Calculated properties

- Mg₄SiGeO₈ (#26): SevenNet-0 (machine-learned potential) G_Hill 64.25 GPa, VRH Young's modulus 161.9 GPa, highest Γ-point phonon frequency of the simulation cell 922.4 cm-1, mixing energy relative to Mg₂SiO₄ and Mg₂GeO₄ in the Pnma structure 2.508 meV per atom, Poisson's ratio (Voigt–Reuss–Hill average) 0.260, longitudinal wave speed c_L in a polycrystal 7.507 km s⁻¹
- La₂InGe (010) (#38), 13.9 Å film: LDA (remark: doubtful: it includes the strain energy of another functional's geometry) γ_surf 1.16 J/m^2
- Ge₁₀Si₅C (#6), point defect P_Ge (site 3 of 10), 1 in 20: r2SCAN a-axis length 6.622 Å, b-axis length 3.908 Å, lattice parameter c 12.64 Å, mean dopant–nearest-neighbour distance 1.772 Å, ΔV_atom/V_atom 0.526 %
- MgAuIn (110) (#216), 11.4 Å film: r2SCAN+SOC (remark: doubtful) electronic density of states near the Fermi level (within about 0.2 eV) 0.437 states/eV per atom
- Ti2RhNiSb2 (R3m): PBEsol E_f -0.67 eV per atom
- Pu₃Si₂ (#127), point defect Ga_Si, 1 in 12: PBEsol substitution energy 0.65 eV
- SbSe (#12), 2D sheet, 3 layers: r2SCAN+D3(BJ) mean nearest-neighbour distance 2.660 Å, vertical height h between the lowest and highest atoms 18.09 Å, average interlayer distance d 7.087 Å
- BaAuP (#194): r2SCAN a-axis length 4.427 Å, lattice parameter c 9.115 Å; vs measured: a = 4.407, c = 8.998 Å (diffraction)
- PtAu₃Ag₄ (#2), neutral point defect V_Ag (next to 6 Ag, 5 Au and 1 Pt), 32-atom cell, from the pure elements: PBEsol energy of formation 0.83 eV
- Zr₂Ni₇ (001) (#12), 11.9 Å film: PBEsol WF 4.97 eV
- MgZrSb2 (P-3m1), Ag substituting for Mg, 1 in 9: HSE06 electronic density of states near the Fermi level (within about 0.4 eV) 0.244 states/eV per atom
- CaRu₂P₂ (#139): optB88-vdW electronic density of states near the Fermi level (within about 0.4 eV) 0.298 states/eV per atom
- chalcopyrite AgGaSe₂: PBEsol c44 22.67 GPa, Poisson's ratio (Voigt–Reuss–Hill average) 0.366, longitudinal wave speed c_L in a polycrystal 3.889 km s⁻¹, transverse sound velocity v_t of the polycrystalline aggregate 1.786 km s⁻¹, Debye temperature derived from elastic moduli 206.5 K; vs measured: C44 21.2 GPa (inelastic neutron scattering), Debye temperature 156 K (chalcopyrite)
- NbMoO₄ (100) (#119), 7.9 Å film: HSE12s+SOC WF 3.93 eV
- Nb2Pd (Fmmm), W substituting for Nb, 1 in 18: r2SCAN a-axis length 3.595 Å, b-axis length 4.268 Å, lattice parameter c 13.05 Å, average of the 12 shortest interatomic distances from the doping site 2.880 Å, ΔV_atom/V_atom -0.497 %
- HfPdZn₄ (#123), neutral point defect Pd_Zn (13-fold site), 24-atom cell, from the pure elements: SevenNet-l3i5 (machine-learned potential) (remark: doubtful: it relaxed to a cell whose proportions differ from the given one's by over 8%) energy of formation -0.96 eV
- Ca₂Fe₃RuSi₂P₂ (#5): r2SCAN atomic volume 15.1 Å³ per atom
- Fe₆Ga₂Al (#12): r2SCAN+rVV10 electronic density of states near the Fermi level (within about 0.2 eV) 0.348 states/eV per atom, DOS spin polarization near E_F -16.63 %, largest atomic spin magnetic moment 2.727 Bohr magnetons
- BaGaGeH (112̄0) (#156), 6.5 Å film: HSE06 γ_surf 0.73 J/m^2
- Ti4Mn4Co4Sn3Ge (P-43m): r2SCAN+rVV10 atomic volume 13.1 Å³ per atom
- Zn₂HfO₄ (#12), point defect S_O (3-fold site), 1 in 20: HSE06 calculated largest energy gap near the Fermi level 4.105 eV, calculated energy separation between the highest filled and lowest empty states 4.105 eV
- La₂ZnGe (#225), neutral point defect V_La, 32-atom cell: PBEsol (remark: doubtful: the average over energy may be far from the value at the Fermi level itself, and can even change the other way) electronic density of states near the Fermi level (within about 0.4 eV) 0.714 states/eV per atom
- Ga₅AlP₂As₄ (#25), neutral point defect As_Ga (site 4 of 5), 24-atom cell: r2SCAN+D3(BJ)-ATM calculated energy separation between the highest filled and lowest empty states 0.000 eV
- FeNi₄Zn₃ (#123), point defect Ag_Ni (next to 4 Fe, 4 Ni and 4 Zn), 25% Ag: LDA (VWN) electronic density of states near the Fermi level (within about 0.4 eV) 0.550 states/eV per atom, DOS spin polarization near E_F -32.69 %, total spin magnetic moment of the cell 3.02 Bohr magnetons, largest atomic spin magnetic moment 2.686 Bohr magnetons
- CoPtCu2 (P4mm), (110) surface, 5.6 Å film: HISS electronic density of states near the Fermi level (within about 0.2 eV) 0.260 states/eV per atom, DOS spin polarization near E_F 5.18 %, largest atomic spin magnetic moment 2.543 Bohr magnetons
- MgPb2Se3 (P-3m1): r2SCAN a-axis length 8.376 Å, lattice parameter c 10.46 Å
- TiNbCo₄Al₂ (#115), point defect Ag_Ti, 1 in 4: OFR2 electronic density of states near the Fermi level (within about 0.4 eV) 0.771 states/eV per atom
- In₂Te (#164): r2SCAN a-axis length 4.447 Å, lattice parameter c 5.482 Å
- Ba₂Rh₅Ge₄ (#69), neutral point defect Nᵢ, 33-atom cell: r2SCAN electronic density of states near the Fermi level (within about 0.4 eV) 0.370 states/eV per atom
- ScPdNi4 (F-43m), Y substituting for Sc, 1 in 4: revTPSS electronic density of states near the Fermi level (within about 0.4 eV) 1.280 states/eV per atom
- ZrCu₂Ga (110) (#225), 4.3 Å film: HSE06 WF 4.05 eV
- Ru₄PdSi₅ (#123): PBEsol electronic density of states near the Fermi level (within about 0.2 eV) 0.207 states/eV per atom, G_Hill 99.05 GPa, VRH Young's modulus 262.6 GPa, c11 459.5 GPa, c12 142.2 GPa, c13 175.3 GPa